First-principles data

Within rSCAN, NiPtAuZn in P4/mmm (1 + 1 superlattice) is found to have a magnetic moment per atom of 0.16 μ_B/atom.

Y₂Co₃Ru₃Ni₄ in P6/mmm ((1+1) SL) was studied in DFT-r2SCAN, where its magnetic moment per atom equals 0.50 μ_B/atom.

Within DFT (LDA), Ag₂AlFeS₄ in I4̄ is found to have a magnetic moment per atom of 0.56 μ_B/atom.

Within DFT (LDA), Hf2FeIr in Fm-3m is found to have a magnetic moment per atom of 0.21 μ_B/atom.

Within DFT-r2SCAN, MnRhCoAl in F-43m is found to have a magnetic moment per atom of 1.08 μ_B/atom.

Within DFT-r2SCAN, V2FeRu in Pmmm (3 + 3 superlattice) (remark: doubtful) is found to have a magnetic moment per atom of 0.24 μ_B/atom.

Co₄Pd in Immm was studied in DFT-PBEsol, where its magnetic moment per atom equals 1.41 μ_B/atom.

NbVTe₄ in P3̄m1 ((3+3) SL) was studied in rev-vdW-DF2, where its magnetic moment per atom equals 0.14 μ_B/atom.

Within DFT-PBEsol, ZrMnZn₃Hg in R3m is found to have a magnetic moment per atom of 0.20 μ_B/atom.

Measurements on CrPt3 (Pm-3m) find a net moment of 0.63 μB/atom (from the magnetisation, on an annealed alloy). L12 CrPt3 in Pm-3m was studied in PBEsol+SOC, where its magnetic moment per atom equals 0.67 μ_B/atom.

Within optB88-vdW, VSe₂ in R3m is found to have a magnetic moment per atom of 0.25 μ_B/atom.

Within HISS, Er₂SbSe in R3̄m is found to have a magnetic moment per atom of 1.53 μ_B/atom.

LaYFe2C4 in P1 (1 + 1 superlattice) was studied in DFT-PBEsol (remark: doubtful), where its magnetic moment per atom equals 0.02 μ_B/atom.

Within DFT-PBEsol, Co₂InS₂ in I4/mmm is found to have a magnetic moment per atom of 0.32 μ_B/atom.

GdH₃ in P6₃/mmc was studied in DFT-PBEsol, where its magnetic moment per atom equals 1.75 μ_B/atom.

MnTe in Fm3̄m was studied in DFT (LDA) (remark: not the ground state), where its magnetic moment per atom equals 2.11 μ_B/atom.

Measurements on TiCo2Si (Fm-3m) find a saturation moment per atom of 0.49 μB (L2_1). Within v2-sregTM, TiCo₂Si in Fm3̄m is found to have a magnetic moment per atom of 0.50 μ_B/atom.

NbCo₄Cu in F4̄3m was studied in SCAN, where its magnetic moment per atom equals 0.92 μ_B/atom.

Within DFT-HSE06, Pd₄NiCu₃ in P4/mmm is found to have a magnetic moment per atom of 0.21 μ_B/atom.

IrNi₃ in Imm2 was studied in HSE12s (remark: doubtful: the cells may be in different spin or electronic states, so their differences needn't come from the stated change), where its magnetic moment per atom equals 0.66 μ_B/atom.

Within DFT-PBEsol, V₆AlGa in P4̄m2 ((2+2) SL) (remark: doubtful) is found to have a magnetic moment per atom of 0.11 μ_B/atom.

Within DFT-HSE06, MgNbCo2 in Fm-3m is found to have a magnetic moment per atom of 0.70 μ_B/atom.

Within DFT-PBEsol, TiFe₂Ga in P4/mmm is found to have a magnetic moment per atom of 0.11 μ_B/atom.

CoSi in Pmmn was studied in DFT-PBEsol, where its magnetic moment per atom equals 0.18 μ_B/atom.

Within DFT (LDA), CrFeSi₂ in Fm3̄m is found to have a magnetic moment per atom of 0.00 μ_B/atom.

Within BEEF-vdW, Fe₂GaGe in Fm3̄m is found to have a magnetic moment per atom of 0.02 μ_B/atom.

Within DFT-PBEsol, Au₂MnRhS₄ in P2/c ((2+2) SL) is found to have a magnetic moment per atom of 0.26 μ_B/atom.

KEuO2 in R-3m was studied in DFT-PBEsol, where its magnetic moment per atom equals 1.50 μ_B/atom.

Within DFT-PBEsol, CoNiSi2 in P21/m (4 + 4 superlattice) is found to have a magnetic moment per atom of 0.10 μ_B/atom.

Within DFT-PBEsol, Ca2Mn2SbAsH2 in P21/m (2 + 2 superlattice) (remark: not the ground state) is found to have a magnetic moment per atom of 0.44 μ_B/atom.

CoNiSn in Cmcm was studied in DFT-r2SCAN, where its magnetic moment per atom equals 0.48 μ_B/atom.

D03 Fe₃Ga was studied in LDA (VWN), where its magnetic moment per atom equals 1.42 μ_B/atom.